First-principles data

| compound | space group | case | measured | theory | remark | result |
|---|---|---|---|---|---|---|
| FeCu$_{3}$ | #139 | on the lattice of FeIr3 | - | r2SCAN | - | avg. NN distance r$_{NN}$ 2.689 Å; ⟨d$_{NN}$⟩ (Cu site, 12-fold coordination) 2.692 Å |
| YHfGe | #129 | - | - | PBEsol | - | average DOS within approximately ±0.2 eV of the Fermi level 0.813 states/eV per atom; shear modulus (VRH average) 47.59 GPa; Young's modulus (Voigt–Reuss–Hill average) 121.8 GPa; elastic constant C$_{11}$ 137.8 GPa; elastic constant C$_{12}$ 82.84 GPa; elastic constant C$_{13}$ 51.60 GPa |
| GeSi$_{5}$ | #21 | +1.5% biaxial strain in the (001) plane | - | PBE0 | - | calculated electronic band gap 1.50 eV |
| CaS2C2O6Cl6 | R-3 | - | - | LC-ωPBE | - | calculated electronic band gap 12.44 eV |
| 2H-molybdenum(IV) telluride | #194 | +1.5% shear strain between [11-20] and [0001] | - | LDA | - | strain-induced change in total energy 0.471 meV per atom; tangential stress 0.409 GPa |
| BaPtAl$_{2}$ | #63 | - | - | PBEsol | - | formation energy from the elements -0.77 eV atom⁻¹ |
| CoSn2 | I4/mcm | -2.25% uniaxial strain along [001], other dimensions held | - | PBEsol | - | calculated electronic band gap 0.00 eV |
| Rb$_{2}$Sc$_{2}$Bi$_{2}$Se | #139 | - | - | HSE06 | - | calculated electronic band gap 0.00 eV |
| BaScTe$_{2}$F | #123 | - | - | PBEsol | doubtful: the gap is so narrow that the bands may be crossed or inverted | calculated min. direct gap 0.118 eV |
| cupric molybdate | #13 | - | - | PBEsol+DMFT | - | largest local d moment surviving at long times in the paramagnet 0.900 μB; largest instantaneous d-shell magnetic moment 0.976 μB |
| PdPt3Sn8 | Pm-3m | - | - | r2SCAN | doubtful | average DOS within approximately ±0.4 eV of the Fermi level 0.398 states/eV per atom |
| Co$_{6}$Al$_{5}$Si | #65 | - | - | SevenNet-l3i5 (machine-learned potential) | without LO-TO splitting | highest Γ-point phonon frequency 365 cm^-1 |
| PdSi | C2/m | - | - | PET-OMAD-S (machine-learned potential) | - | shear modulus (VRH average) 32.69 GPa; Young's modulus (Voigt–Reuss–Hill average) 91.60 GPa; Poisson's ratio ν$_{H}$ in the Hill approximation 0.401; polycrystalline longitudinal elastic wave velocity v$_{l}$ 5.143 km/s; polycrystalline shear wave velocity 2.091 km/s; Θ$_{D}$ (elastic) 286.2 K |
| LiGaSe2 | I-42d | on the lattice of LiAlSe2 | unstrained LiGaSe2 (I-42d): band gap = 3.3 eV (powder, diffuse reflectance) | HSE12 | - | calculated min. direct gap 3.548 eV |
| SrCuSCl | P4/nmm | - | - | CAM-B3LYP | - | calculated min. direct gap 5.198 eV |
| CaGd$_{3}$Se$_{4}$ | #65 | - | - | PBEsol | not the ground state | polycrystalline longitudinal elastic wave velocity v$_{l}$ 4.239 km/s; polycrystalline shear wave velocity 2.463 km/s; Θ$_{D}$ (elastic) 281.7 K |